Benchmark for NbOCl3 (P-421m)

Lattice constant c
- experiment: 3.948 Å (X-ray diffraction)
- experiment: 3.948 Å (diffraction)
- calculated, r2SCAN+D3(BJ): 3.88 Å

Volume
- experiment: 23.43 Å³/atom (diffraction)
- calculated, rev-vdW-DF2: 22.84 Å³/atom
- calculated, r2SCAN+D3(BJ): 22.89 Å³/atom
- calculated, DFT (r2SCAN): 24.67 Å³/atom
- calculated, r2SCAN+rVV10: 22.79 Å³/atom
- calculated, PET-OMat-S+D3(BJ) (machine-learned potential): 23.45 Å³/atom
- calculated, r2SCAN+D4: 23.5 Å³/atom

Lattice constant a
- experiment: 10.896 Å (X-ray diffraction)
- experiment: 10.896 Å (diffraction)
- calculated, r2SCAN+D3(BJ): 10.86 Å